Calculated properties

Formula  Symmetry  Method  V/N [Å³ per atom]  expt.
Co2NiPtSi8  I4/mmm  PET-OMat-S (machine-learned potential)  13.7  -
InGaAlP3  P3m1  PET-MAD-S 1.6 (machine-learned potential)  22.1  -
alpha-Ta2C  P-3m1  PBEsol  13.6  volume = 13.77 Å³/atom (293 K, diffraction)
ordered Cs0.25K0.75Br  #229  SevenNet-l3i5 (machine-learned potential)  36.0  -
ordered BiSbSe0.25S0.25Te2.5  #1  SevenNet-l3i5+D3(BJ) (machine-learned potential)  31.5  -
NbMo  #65  PBEsol  16.3  -
TiNbCN  R3m  MACE-MPA-0 (machine-learned potential)  10.4  -
cesium dichloroiodate  #166  LDA  31.2  volume = 35.27 Å³/atom (diffraction)
ordered LuAl0.5Ga0.5O3  #146  PBE  11.1  -
FeNi2C  #9  PBEsol  9.6  -
laurionite-type HPbOBr  -  LDA  17.6  -
ordered PbSe0.8Te0.2  #12  PET-OMat-S (machine-learned potential)  31.1  -